Compound; Space group; Case; experiment; Functional; Remark; Top optical phonon [cm-1]
ordered Sn₀.₅Ge₀.₅O₂; Cmmm; ε_[010] = +2.4%, uniaxial; -; DFT (PBE); without LO-TO splitting; 721
rutile SnO2; P42/mnm; +3% biaxial strain in the (001) plane, other dimensions held; unstrained SnO2 (rutile, P42/mnm): highest zone-centre phonon 779.2 cm⁻¹ (powder, Raman); rigid-ion Morse (force field); without LO-TO splitting; 775